Simulation summary

[DFT-HSE06] triclinic In15Y15LiAsO48 (P1, triclinic): density = 6.39 g/cm³, energy above competing phases = 78 meV/atom
[DFT-HSE06] MnSnO4 (Cmmm): calculated band gap = 2.4 eV
[DFT-r2SCAN] Ra2InPaO6 (P-3m1): density = 8.67 g/cm³, energy above competing phases = 61 meV/atom, cohesive energy = 5.91 eV/atom
[DFT-r2SCAN] Al5V5O20·H2O (P1): density = 1.96 g/cm³, energy above competing phases = 51 meV/atom, cohesive energy = 5.85 eV/atom
[r2SCAN+rVV10] tetragonal MgCsSb (P4/nmm, tetragonal): shear modulus = 13 GPa, Young's modulus = 33 GPa
[r2SCAN+rVV10] hexagonal NbCsSe2 (P63/mmc, hexagonal): volume = 25 Å³ per atom
[DFT-PBEsol] orthorhombic TiGe (Pnma, orthorhombic), (211) surface plane: surface energy = 1.6 J/m²
[DFT-r2SCAN] tetragonal Nb2SrO3 (I4/mmm, tetragonal): bulk modulus = 172 GPa
[the study of a defect (r2SCAN+rVV10, against HSE06's band edges)] monoclinic SnPbGe2Se4 (Pm, monoclinic), H interstitial (H_i): defect's formation energy in mid-gap, under the growth that favours it = 1.20 eV
[DFT-r2SCAN] rhombohedral Cd3BO3N (R3m, rhombohedral): electronic permittivity by r2SCAN = 5.23
[r2SCAN+U+rVV10] Cu9O8(O2) (P21/c): largest atomic moment = 0.64 μB, magnetisation = 0.00 T, lead of parallel spins over the best other order = -43 meV per magnetic atom
[r2SCAN+rVV10] hexagonal Sr3Ba2Sb3 (P63/mcm, hexagonal), face: (0 0 1): mean surface energy of the equilibrium shape = 0.62 J/m², share of the equilibrium shape on its main form of face = 33 %, flatness of the equilibrium shape = 1.36, elongation of the equilibrium shape = 1, sphericity of the equilibrium shape = 0.96, formation energy of a 5 nm particle = -1.029 eV per atom
[optB86b-vdW] rhombohedral Al7Ge6Si3Te8 (R3m, rhombohedral): energy of formation = -0.2 eV per atom
[DFT-r2SCAN] Ir2VO6 (P42/mnm): calculated band gap = 0.0 eV
[DFT-r2SCAN] orthorhombic IrAs2 (Fdd2, orthorhombic), (101) surface plane (remark: may be polar): surface energy = 1.3 J/m²
[DFT-r2SCAN] orthorhombic MgZnAlO5B (Pbam, orthorhombic): bulk modulus = 187 GPa
[r2SCAN+rVV10] IrAsSe (P21): volume = 18 Å³ per atom
[DFT-r2SCAN] tetragonal Ru2Si3 (P-4c2): volume = 14 Å³ per atom [observed: volume 13.47 Å³/atom (diffraction)]
[r2SCAN+rVV10] triclinic Hg10GeTcSe4S8 (P1, triclinic), (011) surface plane (remark: may be polar): surface energy = 0.3 J/m²
[r2SCAN+rVV10] hexagonal Ta4Er3Ho3B20 (P6/mmm, hexagonal) (remark: 4f moments left out): net moment = 0.0 μB per atom
[DFT-r2SCAN] monoclinic RhSc7O12 (C2/c, monoclinic), (110) surface plane: surface energy = 1.5 J/m²
[DD-RSH-CAM] As2S3 (P21/c): calculated band gap by DD-RSH-CAM = 2.69 eV [observed: band gap 2.7 eV (monoclinic alpha (orpiment), optical absorption)]
[r2SCAN+rVV10] tetragonal Ac11RaSb4Te8 (P4/mmm, tetragonal): bulk modulus = 53 GPa
[r2SCAN+rVV10] monoclinic BiNaS2 (C2/m, monoclinic): calculated band gap = 1.4 eV [observed: BiNaS2 (alloy, Fm-3m): band gap 1.4 eV (nanostructure, optical absorption)]